| Compound | Space group | Functional | Result | experiment |
|---|---|---|---|---|
| Ag2BaRa4Rb | P4/mmm, No. 123 | r2SCAN+rVV10 | largest local moment 0.09 Bohr magnetons; magnetization 0.01 T; absolute spin polarisation at the Fermi level 13 % | - |
| cubic BaZrO3 | Pm-3m | HSE | atomic volume 14.7 Å^3/atom | volume 14.73 Å³/atom (diffraction) |
| Y2O2(CN2) (yttrium oxycyanamide) | P-3m1, No. 164 | the Bethe-Salpeter equation (on r2SCAN's bands) | BSE binding energy of the lowest singlet exciton 0.858 eV; energy of the first bright exciton relative to the lowest singlet exciton 669 meV; total oscillator strength f_tot of the first bright exciton 0.35 per nm³ | - |
| BeHgCl4 | P42/m, No. 84 | r2SCAN+rVV10 | net magnetic moment μ 0.00 Bohr magnetons per atom | - |